Calculated properties

In2BiSbS2 (Cm) (-3% uniaxial strain along [010]) was studied in r2SCAN+rVV10, where its computed direct gap E<sub>g</sub>,dir equals 1.029 eV.

Y<sub>3</sub>TaO<sub>7</sub> (Cmcm, No. 63) was studied in BEEF-vdW, where its V/N equals 13.5 A^3/atom. When Y3TaO7 (C2221) is measured, the volume is 13.17 Å³/atom (diffraction).

Within MACE-MPA-0 (machine-learned potential), CaSn<sub>2</sub>As (P4/mmm, No. 123) (fixed CaSn<sub>2</sub>Sb cell) is found to have a lowest zone-center optical phonon frequency (negative if imaginary) of -84.43 cm-1.

Within hybrid DFT (HSE06), ZrNbRe2 (P4/mmm) (remark: without LO-TO splitting) is found to have a highest optical phonon frequency at Γ of 293 cm-1.

Within DFT (r2SCAN), ordered Hf<sub>2</sub>Se<sub>0.5</sub>S<sub>0.5</sub> (P-6m2, No. 187) is found to have a computed bandgap energy of 0.00 eV.

Within DFT (r2SCAN), Ca<sub>2</sub>CdZnTe<sub>4</sub> (I-4, No. 82) is found to have a hole eff. mass (directional harmonic avg.) of 0.869 m_e.

Within r2SCAN+D3(BJ), GaBAs<sub>2</sub> (R3m, No. 160) (at 2.5 GPa) is found to have a V/N of 17.5 A^3/atom.

TaNbPd2 (P4/mmm) was studied in vdW-DF-cx, where its D(E) averaged from about 0.4 eV below to about 0.4 eV above E<sub>F</sub> equals 0.740 states/eV per atom.